Calculated properties

1. GeZr2C2Sn in I-4m2, No. 119: HISS density of states within about 0.2 eV of the Fermi energy 0.284 states/eV per atom
2. PdSe2 (palladium diselenide) in C2/c, No. 15: r²SCAN+D3(BJ) density 7.193 g/cm3, ⟨dNN⟩ 2.469 Å, lattice constant a 10.93 Å, cell parameter along the b axis 4.082 Å, length of lattice vector c 6.665 Å, conventional unit cell angle β 124.8 deg; vs observed: a = 10.928, b = 4.154, c = 6.71 Å (single crystal, single-crystal X-ray diffraction, on the paper's own axes); PdSe2 (distorted pyrite-type orthorhombic, Pbca): density 6.77 g/cm³